Comparing methods with experiment: formation energy

alpha-ThC2 (C2/c): measured: -117.2 kJ/mol, or -0.4049 eV/atom (formation enthalpy, monoclinic, 298 K); -122.2 kJ/mol, or -0.4222 eV/atom (formation enthalpy, monoclinic, 298 K); -117 kJ/mol, or -0.404 eV/atom (formation enthalpy, α, monoclinic) | calculated: vdW-DF-cx -0.324 eV/atom; optB86b-vdW -0.335 eV/atom; DFT-r2SCAN -0.393 eV/atom; PBE0 -0.313 eV/atom; DFT-HSE06 -0.303 eV/atom; r2SCANh -0.396 eV/atom; DFT-PBEsol -0.25 eV/atom; DFT-PBE -0.256 eV/atom
Sb2(SO4)3 (P21/c): measured: -574.2 kcal/mol, or -1.465 eV/atom (formation enthalpy, 298 K) | calculated: DFT-r2SCAN -1.384 eV/atom
Ag3Sb (Pmm2): measured: -0.5199 kJ/mol, or -0.001347 eV/atom (formation enthalpy, powder, EMF); 1.13 kJ/mol, or 0.002928 eV/atom (formation enthalpy, powder, EMF of galvanic cells against temperature); 0.841 kJ/mol, or 0.002179 eV/atom (formation enthalpy, 298.15 K, solid-state galvanic cell) | calculated: DFT (LDA) 0.1 eV/atom; DFT-PBE 0.076 eV/atom; DFT-PBEsol 0.068 eV/atom; AM05 0.057 eV/atom; DFT-r2SCAN 0.115 eV/atom; PET-OMat-S (machine-learned potential) 0.063 eV/atom; PET-OMAD-S (machine-learned potential) 0.078 eV/atom; MACE-MPA-0 (machine-learned potential) 0.064 eV/atom
clinoenstatite (MgSiO3) (P21/c): measured: -1545 kJ/mol, or -3.2026 eV/atom (formation enthalpy, enstatite (monoclinic), 298 K); -1550 kJ/mol, or -3.21 eV/atom (formation enthalpy, 298 K, Kubaschewski's thermochemical tables) | calculated: r2SCAN0 -3.13 eV/atom; DFT-PBE -2.796 eV/atom; r2SCAN+rVV10 -3.118 eV/atom; DFT-HSE06 -2.928 eV/atom; SevenNet-l3i5 (machine-learned potential) -2.806 eV/atom; DFT-r2SCAN -3.069 eV/atom; DFT-PBEsol -2.92 eV/atom; MACE-MPA-0 (machine-learned potential) -2.971 eV/atom
Zn2TiO4 (Fd-3m): measured: -393.1 kcal/mol, or -2.435 eV/atom (formation enthalpy, 298 K); -1650 kJ/mol, or -2.4426 eV/atom (formation enthalpy, 298 K) | calculated: DFT-PBEsol -2.152 eV/atom; r2SCAN+rVV10 -2.367 eV/atom; DFT-r2SCAN -2.32 eV/atom
Cs2NaAmCl6 (Fm-3m): measured: -2315.8 kJ/mol, or -2.4002 eV/atom (formation enthalpy, single crystal, 298.15 K) | calculated: r2SCAN+rVV10 -2.382 eV/atom
BaCl2·2H2O (P21/c): measured: -1461.7 kJ/mol for BaCl2(H2O)2, or -1.6833 eV/atom (formation enthalpy, 298.15 K); -1460 kJ/mol for BaCl2(H2O)2, or -1.681 eV/atom (formation enthalpy, 298 K) | calculated: DFT-r2SCAN -1.691 eV/atom
alpha-PbF2 (Pnma): measured: -677 kJ/mol, or -2.34 eV/atom (formation enthalpy, orthorhombic); -664 kJ/mol, or -2.294 eV/atom (formation enthalpy, orthorhombic); -666 kJ/mol, or -2.3 eV/atom (formation enthalpy, PbCl2 type) | calculated: DFT-HSE06 -2.378 eV/atom; DFT (LDA) -2.512 eV/atom; DFT-PBE -2.364 eV/atom; PBE0 -2.401 eV/atom; DFT-PBEsol -2.349 eV/atom; rev-vdW-DF2 -2.474 eV/atom; DFT-r2SCAN -2.557 eV/atom; r2SCAN+rVV10 -2.591 eV/atom